Computed values

Formula  Symmetry  Case  Method  Result  experimental value
Pb4SSe2Te  #6  -  r2SCAN+rVV10  d_avg (Pb site to first-shell neighbours) 2.983 Å  -
Cd3GeO4  #8  -  rev-vdW-DF2  enthalpy of formation -1.15 eV atom⁻¹  -
α-tungstic oxide  #129  -  DFT (LDA)  average volume per atom 13.5 Å³ per atom  volume = 13.83 Å³/atom (diffraction)
CaPb2Zr3O9  #99  biaxial ε_∥ = -1%, (001) plane  DFT-PBEsol  calculated direct band gap 3.206 eV  -
CsScFeF6  #74  -  DFT (r2SCAN)  total magnetic moment per atom 0.00 μB/atom  -
HfZrO4 (HZO)  #115  -  DFT (LDA)  average volume per atom 10.7 Å³ per atom  -
Cd4SSeTe2  #6  pressure: 2 GPa  hybrid DFT (HSE06)  calculated bandgap energy 1.08 eV  -
MgZnO2  #156  uniaxial [0001] strain of -1%  DFT-PBE  total (electronic + ionic) dielectric constant 7.8  -
GeBi4Te7  #164  biaxial ε_∥ = +1%, (0001) plane  vdW-DF-cx  calculated bandgap energy 0.38 eV  unstrained GeBi4Te7 (P-3m1): band gap = 0.21 eV (electrical resistivity)
Zn3In2Si3N8  Pm  -1% uniaxial strain along [100]  DFT-PBEsol  strain energy E_s 0.786 meV per atom; σ (uniaxial, tension positive) -2.071 GPa  -
ScAl4BN6  #156  -  DFT-PBEsol  average volume per atom 10.3 Å³ per atom  -
InGa3P4  #8  biaxial ε_∥ = +3.6%, (100) plane  GLLB-SC  harmonic mean of the directional hole effective masses 0.267 m_0  -
WSSe  -  sheet, +3% equibiaxial in-plane strain  AM05  lowest optical-branch frequency at the BZ center (negative for an imaginary mode) 191.2 cm^-1  -
Li2TaAsO6  #146  -  DFT-PBE  theoretical density 5.634 g/cm3; average nearest-neighbor distance 1.926 Å; lattice parameter a 5.106 Å; c lattice constant 14.32 Å; average As-site bond length (6 nearest neighbors) 1.881 Å  -
TiV3O6  #146  biaxial ε_∥ = +0.5%, (0001) plane  HSEsol  calculated bandgap energy 0.00 eV  -
FeCoNi  #10  uniaxial [001] strain of +1.6%  DFT-PBE  maximum first-shell Fe–neighbour separation r_max 2.601 Å; avg. transverse strain ε_T -0.351 %  -